DFT results

clinopyroxene FeGe₂NaO₆ | HSE06 hybrid DFT (remark: not the ground state) | unit cell dimension a 10.09 angstrom | b lattice parameter 8.936 angstrom | lattice parameter c 5.548 angstrom | calculated density 4.474 g cm⁻³ | avg. NN distance rNN 1.822 angstrom | cell angle beta (conventional cell) 108.2 °; vs observed: a = 10.008, b = 8.948, c = 5.523 Å (295 K, on the paper's own axes)
NbFePd14 (P4/mmm), Co substituting for Pd (site 4 of 5), 1 in 28 | GGA-PBEsol | unit cell dimension a 5.485 angstrom | lattice parameter c 7.672 angstrom | average distance from the impurity site to the 12 nearest atoms 2.668 angstrom | change in average atomic volume -0.777 %
Pt3Au (Pm-3m), Fe substituting for Au, 1 in 8 | r2SCAN meta-GGA | unit cell dimension a 3.973 angstrom | average distance from the impurity site to the 12 nearest atoms 2.755 angstrom | change in average atomic volume -0.913 %
Zr3V2C5 (C2/m), Ge substituting for C (next to 3 V and 3 Zr), 1 in 15 | r2SCAN meta-GGA | unit cell dimension a 10.83 angstrom | b lattice parameter 3.265 angstrom | lattice parameter c 7.736 angstrom | change in average atomic volume 4.613 %
Au₂La₈Pt, (110) film, slab thickness of about 10 Å, surface indexed in the ordered cell | GGA-PBEsol | unit cell dimension a 6.888 angstrom | b lattice parameter 9.783 angstrom | avg. NN distance rNN 2.950 angstrom | height difference Δz between the highest and lowest atoms 9.411 angstrom
Ti5Nb3CN7 (Cm), Zr substituting for Ti (site 3 of 4), 1 in 10 | r2SCAN meta-GGA | unit cell dimension a 6.117 angstrom | b lattice parameter 8.686 angstrom | lattice parameter c 6.158 angstrom | average distance from the impurity site to the 6 nearest atoms 2.222 angstrom | change in average atomic volume 1.698 %
Ga₂In₂SSe₃ (P3m1), Cl_Se (site 4 of 6), 16.7% Cl substitution | rVV10 | unit cell dimension a 3.904 angstrom | lattice parameter c 32.59 angstrom | average distance from the impurity site to the 3 nearest atoms 2.837 angstrom | change in average atomic volume -1.846 %
MoNb₅Ti₂ (I4/mmm), Ta_Nb (8-fold site), 20% Ta substitution | r2SCAN meta-GGA | unit cell dimension a 4.608 angstrom | lattice parameter c 13.15 angstrom | average distance from the impurity site to the 8 nearest atoms 2.797 angstrom | change in average atomic volume 0.156 %
BiIrS (Pca2₁), Sn_Bi, 1 of 8 replaced | r2SCAN meta-GGA | unit cell dimension a 6.184 angstrom | b lattice parameter 6.157 angstrom | lattice parameter c 6.192 angstrom | average distance from the impurity site to the 4 nearest atoms 2.650 angstrom | change in average atomic volume -0.743 %
Al₃B₄CGaN₇ (P1), distant dopant pair | r2SCAN meta-GGA | unit cell dimension a 5.582 angstrom | b lattice parameter 5.945 angstrom | lattice parameter c 9.686 angstrom | d_min(C–C) 3.521 angstrom
MgZnSe2 (I-42d) | r2SCAN meta-GGA | unit cell dimension a 5.816 angstrom | lattice parameter c 11.55 angstrom
RuFe2Al3 (P4/mmm) | GGA-PBEsol | unit cell dimension a 2.907 angstrom | lattice parameter c 8.617 angstrom | calculated density 6.697 g cm⁻³ | avg. NN distance rNN 2.494 angstrom | minimum nearest-neighbour distance 2.467 angstrom
CuSiO₃ (copper metasilicate) (P2₁/m) | r²SCAN+rVV10 (remark: not the ground state) | unit cell dimension a 2.835 angstrom | b lattice parameter 8.549 angstrom | lattice parameter c 4.608 angstrom
SrHSBr (P63mc) | r2SCAN meta-GGA | unit cell dimension a 4.675 angstrom | lattice parameter c 11.96 angstrom | calculated density 2.944 g cm⁻³ | avg. NN distance rNN 2.199 angstrom | minimum nearest-neighbour distance 1.339 angstrom
Co3Pt2Ni4 (C2/m) | GGA-PBEsol | unit cell dimension a 7.997 angstrom | b lattice parameter 3.582 angstrom | lattice parameter c 7.648 angstrom | calculated density 12.79 g cm⁻³ | avg. NN distance rNN 2.494 angstrom | cell angle beta (conventional cell) 108.2 °
InPdSr (Pnma) | r2SCAN meta-GGA | unit cell dimension a 7.614 angstrom | b lattice parameter 4.593 angstrom | lattice parameter c 8.545 angstrom
Ga₂Ni₂Sr (P4/nmm) | r2SCAN meta-GGA | unit cell dimension a 4.253 angstrom | lattice parameter c 9.735 angstrom | calculated density 6.497 g cm⁻³ | avg. NN distance rNN 2.582 angstrom | minimum nearest-neighbour distance 2.406 angstrom
Mg2CdS2Se (Cmc21), Au substituting for Mg, 1 in 12 | HSE06 hybrid DFT | unit cell dimension a 12.32 angstrom | b lattice parameter 7.186 angstrom | lattice parameter c 6.696 angstrom | average distance from the impurity site to the 4 nearest atoms 2.569 angstrom | change in average atomic volume 0.063 %
2H-CuO₂Sc, Ta_Sc, 1 of 8 replaced | r2SCAN meta-GGA | unit cell dimension a 3.240 angstrom | lattice parameter c 11.29 angstrom | average distance from the impurity site to the 6 nearest atoms 2.100 angstrom | change in average atomic volume -0.001 %
AgCdCsTe₂ (I-4m2) | r2SCAN meta-GGA | unit cell dimension a 4.637 angstrom | lattice parameter c 16.00 angstrom
CuO₃Ta (C2/m), S_O (next to 1 Cu and 2 Ta), 8.33% S substitution | HSE06 hybrid DFT | unit cell dimension a 9.780 angstrom | b lattice parameter 8.462 angstrom | lattice parameter c 7.037 angstrom | average distance from the impurity site to the 3 nearest atoms 2.360 angstrom | change in average atomic volume 2.957 %
In₂Ir₂Sr (P4/nmm) | r2SCAN meta-GGA | unit cell dimension a 4.565 angstrom | lattice parameter c 10.83 angstrom
HfSi₂Ti₂ (P4/mbm) | r2SCAN meta-GGA | unit cell dimension a 6.887 angstrom | lattice parameter c 3.374 angstrom | calculated density 6.856 g cm⁻³ | avg. NN distance rNN 2.552 angstrom | minimum nearest-neighbour distance 2.408 angstrom
Ga₃Ir₂Sc₃ (P31m), La_Sc, 1 of 9 replaced | r2SCAN meta-GGA | unit cell dimension a 6.774 angstrom | lattice parameter c 3.683 angstrom | change in average atomic volume 2.850 %